Computed values

- Sc2InAlO6 in Cm: PBEsol crystal density 4.734 g cm⁻³, average nearest-neighbor distance 1.976 Å, a-axis lattice constant 11.52 Å, lattice parameter b 3.104 Å, unit-cell edge length c 6.692 Å, ∠(a, c) of the conventional cell 106.2 degrees
- CeNiSn in P63/mmc: PBEsol (remark: doubtful: the gap is so narrow that the bands may be crossed or inverted) theoretical smallest valence-to-conduction band gap at the same k-point 0.137 eV
- M'-yttrium tantalate, (001)-plane biaxial strain: -1.6%: PBE atomic volume 12.3 Å^3/atom [lab value: unstrained YTaO4 (P2/c): volume = 12.21 Å³/atom (diffraction)]
- LuScAlN3 in Imm2: PET-OMat-S+D3(BJ) (machine-learned potential) E_form -1.73 eV atom⁻¹